crystal  symmetry  system  functional  remark  result  expt.
Sr8Y3Cu8CrNb4O32  P1, No. 1  -  r²SCAN+U  -  shear modulus 64 GPa; Young's modulus E 166 GPa  -
Ga2GeTe2  P3m1, No. 156  -  r²SCAN+D4  -  bulk modulus 28 GPa  -
CuMg2AlSe4  I-42m, No. 121  -  HSE06  -  HSE06 hole complexity factor 0.8; m_h* in the lightest direction (HSE06) 1.41 m₀; largest principal hole effective mass (HSE06) 2.03 m₀; smallest HSE06 direct gap between the top two valence bands near the band edge 0.09 eV; assured p-type complexity factor at the HSE06 level 0.8; assured hole DOS mass m_dh calculated with the HSE06 hybrid functional 1.47 m₀  -
HfAl8C7  R-3m, No. 166  -  HSE06  -  magnetic moment per atom 0.00 Bohr magnetons per atom  -
germanium monoxide (GeO)  P2_12_12_1, No. 19  hydrogen interstitial defect  the study of a defect (r²SCAN, against HSE06's band edges)  -  defect formation enthalpy at mid-gap E_F under the growth conditions most favourable to the defect 1.52 eV  -
ErZnGe  P6_3/mmc, No. 194  elements: metals  r2SCAN  -  lowest E_f (antisite pair) 0.66 eV  -
Li2FeCrO4  C2/m  -  r²SCAN+U  the magnetic order is undecided  magnetic moment per atom 0.25 Bohr magnetons per atom  -
Nd6DySe8  Fm-3m, No. 225  -  r²SCAN+rVV10  -  heat of formation -2.17 eV atom⁻¹  -
CaCuSb  Immm, No. 71  NSP calculation  r2SCAN  -  volume per atom 23.8 Å³ per atom  CaCuSb (P63/mmc): volume 23.29 Å³/atom (diffraction)
Cu2ZnSnTe2Se2  C2  -  HSE06 with spin-orbit coupling where it matters, at 300 K  -  HSE06 density-of-states hole mass m_dh 0.50 m₀  -
low-temperature covellite (copper(II) sulfide)  -  (100) surface plane  r2SCAN  -  r2SCAN-calculated energy of nondissociative adsorption of H2O -0.53 eV  -
alpha-rubidium azide  -  -  r2SCAN  -  ρ 2.84 g/cm^3; energy above the convex hull of competing phases -30 meV atom⁻¹; cohesive energy per atom 3.96 eV atom⁻¹  density 2.787 g/cm³ (tetragonal F5_2)
Sr7ZrSi6O21  R-3, No. 148  -  DD-r²SCANH with spin-orbit coupling  -  theoretical energy gap 8.14 eV  -
β-K2SO4-type barium orthosilicate  -  -  G0W0 with spin-orbit coupling  -  theoretical energy gap 7.52 eV  -
Fe3Ni5  I4/mmm, No. 139  -  r2SCAN  -  bulk modulus 203 GPa  -
stannite CZTSe  -  (111) surface plane  r2SCAN  -  surface energy per unit area 0.46 J m⁻²  -
Zn2Ga2S5  R3m, No. 160  -  r²SCAN+rVV10  -  volume per atom 19.5 Å³ per atom  -
Mg2Al2S5  P-3m1, No. 164  -  HSE06  -  theoretical smallest direct gap 3.20 eV  -
ZrAl4C4  P-3m1, No. 164  -  PBEsol  -  theoretical energy gap 0.00 eV  -
Ta3N5  Cmcm  interstitial F  the study of a defect (r²SCAN, against HSE06's band edges)  -  defect formation enthalpy at mid-gap E_F under the growth conditions most favourable to the defect 1.94 eV; interstitial formation energy at mid-gap (elemental reference) -1.88 eV  -
ZnMnIn4S8  Cm, No. 8  -  r²SCAN+rVV10  -  ρ 4.29 g/cm^3; energy above the convex hull of competing phases 38 meV atom⁻¹; cohesive energy per atom 3.71 eV atom⁻¹  -
CoNiSi4  R-3m  -  r2SCAN  -  heat of formation -0.42 eV atom⁻¹  -
Pr2PdO4  Cmce, No. 64  -  r2SCAN  -  volume per atom 14.8 Å³ per atom  -
Cr2Ta2O11  R-3m, No. 166  -  r²SCAN+U+rVV10  -  bulk modulus 49 GPa  -
Ra3Nb4O13  C2/c, No. 15  -  r2SCAN  -  theoretical energy gap 4.57 eV  -
CaPtSi  P2_13, No. 198  neutral platinum vacancy, Pt-rich conditions  r2SCAN  -  formation enthalpy 2.77 eV  -
Cu9Se8  R3m, No. 160  -  r²SCAN+rVV10  -  magnetic moment per atom 0.00 Bohr magnetons per atom  -
Ca3Cu4  Immm, No. 71  -  r2SCAN  -  ρ 4.07 g/cm^3; energy above the convex hull of competing phases 22 meV atom⁻¹; cohesive energy per atom 3.21 eV atom⁻¹; DOS at the Fermi level 0.46 per eV per atom  -
CuInSn3S8  R3m, No. 160  -  r²SCAN+rVV10  -  volume per atom 21.8 Å³ per atom  -
Sn2Sb2Te5  P-3m1, No. 164  (0001) surface plane  r²SCAN+rVV10  -  ionisation energy 4.92 eV  -
MgBe15Sn16P32  P-4, No. 81  -  HSE06  -  theoretical energy gap 1.70 eV  -
BaMg2O3  P-3m1  -  r2SCAN  -  volume per atom 12.7 Å³ per atom  -